- Bi3Se4 in R-3m, No. 166: r2SCAN+rVV10 cell length a 4.325 Å, unit-cell parameter c 37.72 Å, crystal density 7.688 g/cm^3, average nearest-neighbor distance 2.905 Å; vs experiment: a = 4.23, c = 40.4 Å (powder XRD)